layered perovskite Li2SrTa2O7 (space group Cmcm, orthorhombic)
functional: r²SCAN
volume: 11.8 Å^3/atom
experiment: Li2SrTa2O7 (I4/mmm): volume = 11.83 Å³/atom (diffraction)